First-principles data

Q: What does DFT (r2SCAN) give for Cd2Zn4S3Se3 (P3m1) (+1% biaxial strain in the (10-10) plane) (remark: without LO-TO splitting)?
A: The maximum zone-center phonon frequency (no LO-TO splitting) is 319 cm⁻¹.

Task: estimate the MACE-MPA-0 (machine-learned potential) result for Ca6Te2Se3 (C2/m) (remark: without LO-TO splitting).
Answer: maximum zone-center phonon frequency (no LO-TO splitting) 184 cm⁻¹

Task: estimate the hybrid DFT (HSE06) result for GaAlTe3 (Cc) (remark: without LO-TO splitting).
Answer: maximum zone-center phonon frequency (no LO-TO splitting) 343 cm⁻¹

Task: estimate the CHGNet 0.3.0 (machine-learned potential) result for Ir3Ru2NiSc6 (C2/m) (+3% uniaxial deformation along [010], cell otherwise fixed) (remark: without LO-TO splitting).
Answer: maximum zone-center phonon frequency (no LO-TO splitting) 197 cm⁻¹

Q: What does PET-OMat-S (machine-learned potential) give for NbRu2Al (Fm-3m) (+1.5% biaxial strain in the (001) plane, other dimensions held) (remark: without LO-TO splitting)?
A: The maximum zone-center phonon frequency (no LO-TO splitting) is 284 cm⁻¹.

Q: What does hybrid DFT (HSE06) give for Ga3BP4 (P-4m2) (remark: without LO-TO splitting)?
A: The maximum zone-center phonon frequency (no LO-TO splitting) is 660 cm⁻¹.

Q: What does DFT (PBEsol) give for Al2TlIn2Sb5 (Imm2) (at p = 6 GPa) (remark: without LO-TO splitting)?
A: The maximum zone-center phonon frequency (no LO-TO splitting) is 346 cm⁻¹.

Task: estimate the DFT (PBEsol) result for Ga5P3Sb2 (I-4m2) (remark: without LO-TO splitting).
Answer: maximum zone-center phonon frequency (no LO-TO splitting) 348 cm⁻¹

Q: What does PET-OMat-S (machine-learned potential) give for Sn2ZnHgSb4 (I-4) (sheared by +4.5% between the [110] and [001] axes) (remark: without LO-TO splitting)?
A: The maximum zone-center phonon frequency (no LO-TO splitting) is 175 cm⁻¹.

Task: estimate the DFT (r2SCAN) result for AlSc2N3 (C2/m) (sheared by +0.75% between the [010] and [100] axes) (remark: without LO-TO splitting).
Answer: maximum zone-center phonon frequency (no LO-TO splitting) 765 cm⁻¹

Task: estimate the DFT (PBEsol) result for CsHO (Cmc2_1) (remark: without LO-TO splitting).
Answer: maximum zone-center phonon frequency (no LO-TO splitting) 3318 cm⁻¹

Q: What does MACE-MPA-0 (machine-learned potential) give for Ga3In2As4Sb (Cm) (at the lattice parameters of In2Al3As4Sb) (remark: without LO-TO splitting)?
A: The maximum zone-center phonon frequency (no LO-TO splitting) is 241 cm⁻¹.

Task: estimate the DFT (PBEsol) result for SnBa2O4 (Fddd) (remark: without LO-TO splitting).
Answer: maximum zone-center phonon frequency (no LO-TO splitting) 643 cm⁻¹

Q: What does hybrid DFT (HSE06) give for AgKSe (Cmcm) (remark: without LO-TO splitting)?
A: The maximum zone-center phonon frequency (no LO-TO splitting) is 241 cm⁻¹.

Task: estimate the SG4 result for CdAg2GeSeTe3 (Cm) (uniaxial strain ∥ [100]: -1%) (remark: without LO-TO splitting).
Answer: maximum zone-center phonon frequency (no LO-TO splitting) 241 cm⁻¹

Task: estimate the vdW-DF3-opt1 result for LiAgNaSb (P6_3mc) (remark: without LO-TO splitting).
Answer: maximum zone-center phonon frequency (no LO-TO splitting) 331 cm⁻¹

Task: estimate the HISS result for Ti3Si (Pm-3n) (remark: without LO-TO splitting).
Answer: maximum zone-center phonon frequency (no LO-TO splitting) 396 cm⁻¹

Task: estimate the hybrid DFT (HSE06) result for AuZrGe2 (P4/nmm) (remark: without LO-TO splitting).
Answer: maximum zone-center phonon frequency (no LO-TO splitting) 218 cm⁻¹

Task: estimate the DFT (r2SCAN) result for AlGa4N4As (I-4m2) (remark: without LO-TO splitting).
Answer: maximum zone-center phonon frequency (no LO-TO splitting) 676 cm⁻¹

Q: What does hybrid DFT (HSE06) give for MnHf3O (Pm-3m) (remark: without LO-TO splitting)?
A: The maximum zone-center phonon frequency (no LO-TO splitting) is 504 cm⁻¹.

Task: estimate the DFT (PBEsol) result for CoIrTiGe (I-4m2) (uniaxial strain ∥ [001]: -1%) (remark: without LO-TO splitting).
Answer: maximum zone-center phonon frequency (no LO-TO splitting) 292 cm⁻¹

Q: What does DFT (r2SCAN) give for WMo2Mn (F-43m) (remark: without LO-TO splitting)?
A: The maximum zone-center phonon frequency (no LO-TO splitting) is 255 cm⁻¹.

Q: What does PET-MAD-S 1.6+D3(BJ) (machine-learned potential) give for SO2 (P212121) (+3% shear strain between [001] and [010]) (remark: without LO-TO splitting)?
A: The maximum zone-center phonon frequency (no LO-TO splitting) is 1322 cm⁻¹.
Experimentally, unstrained SO2 (Aea2) has a highest zone-centre phonon of 1322 cm⁻¹ (infrared absorption).

Q: What does DFT (r2SCAN) give for SrMoO4 (Cmcm) (remark: without LO-TO splitting)?
A: The maximum zone-center phonon frequency (no LO-TO splitting) is 924 cm⁻¹.
In experiments on SrMoO4 (I41/a), the highest zone-centre phonon is 887 cm⁻¹ (powder, Raman).

Task: estimate the DFT (r2SCAN) result for Mo2AgLaO8 (I-4) (+1.5% (001) biaxial strain) (remark: without LO-TO splitting).
Answer: maximum zone-center phonon frequency (no LO-TO splitting) 893 cm⁻¹

Task: estimate the BEEF-vdW result for ZnK2Cl4 (I4/mmm) (at the lattice parameters of Rb2ZnCl4) (remark: without LO-TO splitting).
Answer: maximum zone-center phonon frequency (no LO-TO splitting) 188 cm⁻¹

Task: estimate the DFT (PBEsol) result for Hf2Ti3Mn (R-3m) (remark: without LO-TO splitting).
Answer: maximum zone-center phonon frequency (no LO-TO splitting) 288 cm⁻¹

Task: estimate the DFT (r2SCAN) result for Ru3CoY2P4 (C222) (+2% (001) biaxial strain) (remark: without LO-TO splitting).
Answer: maximum zone-center phonon frequency (no LO-TO splitting) 408 cm⁻¹

Q: What does hybrid DFT (HSE06) give for Sn2InNi3 (P6/mmm) (+3% (0001) biaxial strain, out-of-plane dimension fixed) (remark: without LO-TO splitting)?
A: The maximum zone-center phonon frequency (no LO-TO splitting) is 231 cm⁻¹.

Q: What does PBE0 give for B2 KH (+1.2% (001) biaxial strain) (remark: without LO-TO splitting)?
A: The maximum zone-center phonon frequency (no LO-TO splitting) is 374 cm⁻¹.

Task: estimate the DFT (PBEsol) result for WKCsO2F4 (Cm) (+1.5% (001) biaxial strain) (remark: without LO-TO splitting).
Answer: maximum zone-center phonon frequency (no LO-TO splitting) 860 cm⁻¹

Q: What does DFT (r2SCAN) give for TaLuSe4 (P2/c) (remark: without LO-TO splitting)?
A: The maximum zone-center phonon frequency (no LO-TO splitting) is 267 cm⁻¹.